First-principles data

Compound, Space group, Case, Theory, Remark, Computed minimum direct energy gap [eV], measured
B2NP (11-20) surface, P3m1, 7.2 Å film, HSE06, -, 2.085, -
tetragonal zirconia (100) surface, -, 7.2 Å film, TPSS, -, 3.695, "ZrO2 (tetragonal, P42/nmc): smallest direct gap 5.87 eV (film, nanostructure, 5 nm layers in Al2O3 nanolaminate, Al2O3 absorption subtracted, optical transmission and reflection)"
BiSbSeTe2, R3m, "free-standing 2D crystal, 2 layers", PBEsol+D3(BJ), -, 0.458, -
Ga2S2Se (010) surface, Cc, 6.6 Å film, HSE06@PBE, -, 2.946, -
MgCd2Se3, P63mc, "(10-10) surface, 3.8 Å film", HSE06@PBE, -, 2.836, -
Mg3Zn2O5, C2/m, -, PBEsol, -, 3.302, -
Cs2SnBr2I4, Imm2, "(110) surface, 6.6 Å film", HSE06@PBE, -, 1.588, "Cs2SnBr2I4 (alloy, Fm-3m): band gap 1.4 eV (film, from diffuse reflectance spectra)"
wurtzite AlP, P63mc, "(10-10) surface, 16.7 Å film", HSE06@PBE, -, 2.693, bulk AlP (phase not stated): smallest direct gap 3.62 eV (77 K)
MgCd2S3 (100) surface, Pmn21, 6.1 Å film, PBEsol, -, 2.173, -
sodium niobate (11-20) surface, R3c, 10.8 Å film, HSE06@PBE, -, 4.530, "bulk NaNbO3 (Pbcm): smallest direct gap 4.45 eV (295 K, spectroscopic ellipsometry)"
Rb2ClI (110) surface, P4/mmm, 5.8 Å film, HSE06@PBE, -, 4.659, -
InGaPAs, Cm, -, HSE06@PBE, -, 0.720, -
RbPb2AsBr2 (11-20) surface, P-6m2, 4.3 Å film, HSEsol, -, 2.034, -
gallium arsenide, -, -, PBE+D4, doubtful: the gap is so narrow that the bands may be crossed or inverted, 0.079, band gap 1.43 eV (zincblende)
K4ZnP2 (11-20) surface, R-3m, 8.5 Å film, r2SCAN, -, 0.619, -
BaTeO3, P21/m, "(001) surface, 13.5 Å film", HSE06@PBE, -, 3.929, "bulk BaTeO3 (P21/m): smallest direct gap 3.8 eV (powder, diffuse reflectance)"